First-principles data

When a (101̄7)-oriented Hf₂Nb₂C₃ surface in R3̄m is calculated with r2SCAN, the surface energy is 2.07 J m⁻².
We ran r2SCAN on In₃HfO₆ in R3̄ and found that its V/N is 13.6 Å3/atom.
When Er2Si2O7 in P21/c is calculated with r2SCAN, the r2SCAN-BTE κl ∥ a at 300 K is 6.13 W m-1 K-1, the component of the lattice thermal conductivity tensor along b at 300 K (DFT-r2SCAN, BTE) is 5.62 W m-1 K-1, the c-axis lattice thermal conductivity at 300 K from the Boltzmann transport equation with r2SCAN is 6.36 W m-1 K-1, the phonon mean-free-path at a normalised accumulated thermal conductivity of 0.5 at 300 K (Peierls–Boltzmann equation, r²SCAN) is 55.3 nm, the κL (avg., isotopically pure, 300 K, r2SCAN-BTE) is 6.12 W m-1 K-1 and the proportion of heat-carrying phonon scattering due to four-phonon interactions in an r2SCAN BTE calculation at 300 K is 10.0 %. When Er2Si2O7 (C2/m) is measured, the thermal conductivity is 4.6 W/(m K) (polycrystal, 295 K, steady-state thermoreflectance).
When ytterbium(II) telluride (YbTe) in Fm3̄m is calculated with r2SCAN, the bulk modulus is 42 GPa. Experiment gives it a bulk modulus of 46 GPa.
When tin sesquiselenide (Sn₂Se₃) in P3̄m1 is calculated with r2SCAN, the phonon-limited resistivity at 300 K along the most conductive direction (r2SCAN) is 105.74 uOhm cm, the resistivity anisotropy ρ_max/ρ_min (r2SCAN) is 1.76, the ρph(77 K) from Ziman's formula with r2SCAN is 26.56 uOhm cm, the phonon-limited temperature coefficient of resistivity α (r2SCAN, 300 K) is 0.342 % per K, the Drude mean free time of electrons at 300 K from the r2SCAN functional is 6.0 fs and the intraband plasma energy at the r2SCAN level is 2.58 eV.
When gold dichloride (AuCl₂) in P1̄ is calculated with r2SCAN+rVV10, the theoretical density is 6.00 g/cm3, the decomposition energy ΔEd (compound minus competing phases) is -16 meV atom⁻¹ and the cohesive energy is 2.57 eV/atom. In experiments on AuCl2 (phase not stated), the density is 5.1 g/cm³ (288 to 298 K).
When BiSb₃Se₆ in P2₁/m is calculated with r2SCAN+rVV10, the net magnetic moment μ is 0.00 Bohr magnetons per atom.
When CaMg₃SiN₄ in I4₁/a is calculated with r2SCANh (remark: without LO-TO splitting), the highest-frequency Γ mode without LO–TO splitting is 897 1/cm.